First-principles data

formula  space group  case  functional  volume [Å³ per atom]  measured
monoclinic AgSbS16F6  #15  at 0.5 GPa  r²SCAN+D3(BJ)  21  AgSbS16F6 (C2/c) at ambient pressure: volume = 21.92 Å³/atom (diffraction)
tetragonal Sr4ZnO5  #79  -  r²SCAN  16  -
Cd2Hg4Se3S3  P1  -  r²SCAN  28  -
trigonal neptunium trihydride  #164  -  PBEsol  9  -
trigonal Ta3Cr2Mo4  #164  -  r²SCAN  15  -
tetragonal Pb3CdSe4  #139  -  PBEsol  27  -
tetragonal ZrHfSi  #139  -  SCAN  19  -
hexagonal Hf2RuAl3  #194  -  MACE-MPA-0 (machine-learned potential)  17  -
rhombohedral BiGaCl6  #148  -  SevenNet-0 (machine-learned potential)  27  -
tetragonal TaW7  #123  biaxial ε∥ = -1%, (100) plane  GFN1-xTB (tight binding)  16  -
trigonal Ta2WSi3C6  #156  -  LAK  12  -
tetragonal Ti2Mn2Rh2AlGe  #115  -  PET-OMat-S (machine-learned potential)  13  -